DFT results

Within MS-B86bl, hexagonal Ni2B3 (P63/mmc) is found to have an average volume per atom of 8.3 Å³/atom. Ca3Sc3Sn2TaO14 (P321) (at 3 GPa) was studied in SevenNet-l3i5 (machine-learned potential), where its average volume per atom equals 14.0 Å³/atom. Within r2SCAN, tetragonal Hf3VCo4 (P4/mmm) (under biaxial strain of +2% in the (001) plane) (remark: doubtful) is found to have an average volume per atom of 15.3 Å³/atom. monoclinic Mg2ZrCrN4 (P2/m) was studied in HSE06, where its calculated energy gap equals 0.00 eV. triclinic C17H10FN3O2 (P-1) was studied in rVV10, where its average volume per atom equals 9.7 Å³/atom. Experiment gives C17H10FN3O2 (P-1) a volume of 10.26 Å³/atom (293 K, diffraction). Within r2SCAN, orthorhombic Fe8Co3Pt2Ni3 (Amm2) (ε_biax = +1.6% in the (100) plane, all other strains zero) is found to have a magnetic moment per atom of 1.95 Bohr magnetons per atom. tetragonal Fe2Pd12ZnHg (I4/mmm) (ferromagnetic) was studied in SOGGA11, where its calculated energy gap equals 0.00 eV. Within TM, tetragonal C7Si (P-4m2) is found to have an average volume per atom of 6.7 Å³/atom.